* AuCu₃Sn₂Bi₂ (P3m1): DFT-PBEsol density of states within about 0.4 eV of the Fermi energy 0.407 states/eV per atom
* (101) Nb₈Au surface (I4/mmm), 12.7 Å slab: DFT-PBEsol density of states within about 0.2 eV of the Fermi energy 1.039 states/eV per atom
* Rh₄Pt₅, (110)-oriented film, thickness ≈ 12 Å, indexed as {100} in the underlying cubic cell: DFT-r2SCAN density of states within about 0.2 eV of the Fermi energy 1.783 states/eV per atom
* Pt₅Ni₄Cu (P4/mmm): EAM (force field) (remark: without LO-TO splitting) maximum zone-center phonon frequency (no LO-TO splitting) 245 cm^-1
* NbAsSe₅ (P2₁/m): rVV10 average volume per atom 24 Å³/atom
* ordered GeSb₂S₀.₅Te₃.₅ (Pm), point defect Ge_{Te}⁰ (site 6 of 7), 28-atom supercell, elemental reference states: DFT-r2SCAN (remark: doubtful: it includes the strain energy of another functional's geometry) ΔE_f 1.3 eV
* MnFe₆Pt₂Ni (P4mm): WC (remark: doubtful) density of states within about 0.4 eV of the Fermi energy 1.044 states/eV per atom, electron spin polarization in an energy window around E_F -20.67 %, maximum local spin moment 2.777 Bohr magnetons
* Y3InO6 (R-3), Hg substituting for In (site 2 of 2), 1 in 4: B3LYP computed largest energy gap near the Fermi level 3.753 eV, computed energy gap between occupied and unoccupied states 0.000 eV, cell spin magnetic moment 1 Bohr magnetons, maximum local spin moment 0.159 Bohr magnetons [experiment: Y1.5In0.5O3 (alloy, Ia-3): band gap = 4.7 eV (film, UV-vis transmission)]
* YAlSn₂ (P4/mmm), point defect Y_{Al}⁰, 32-atom supercell: DFT-r2SCAN density of states within about 0.4 eV of the Fermi energy 0.439 states/eV per atom
* (100) Rb₃NiO₂ surface (P4₂/mnm), 12.5 Å slab: DFT-r2SCAN surface formation energy 0.5 J m⁻²
* NbIr, (101)-oriented film, with a thickness of about 9 Å: vdW-DF2 computed E_g 0.0 eV
* Nb₃MoRu₂ (P4/mmm): rev-vdW-DF2 computed E_g 0.0 eV
* V₃W (P4/mmm), point defect Nb_{W}, 1/8 substitution: r2SCAN+SOC (remark: doubtful: it includes the strain energy of another functional's geometry) substitution energy E_sub 0.4 eV
* (010) Ga₃NPSb surface (Cm), 5.6 Å slab: DFT-PBEsol VBM depth below vacuum 5.1 eV
* Mn₂CoSn (F4̄3m): DFT-PBEsol (remark: doubtful) density of states within about 0.2 eV of the Fermi energy 1.067 states/eV per atom, mean Fermi speed 1.026 10⁵ m/s, electron spin polarization in an energy window around E_F 85.73 %, maximum local spin moment 2.970 Bohr magnetons
* ordered In₀.₂₅Ga₀.₇₅Se, point defect Si_{Ga} (site 1 of 3) in a sheet, with 16.7% silicon: DFT-HSE06 computed largest energy gap near the Fermi level 1.642 eV, computed energy gap between occupied and unoccupied states 0.000 eV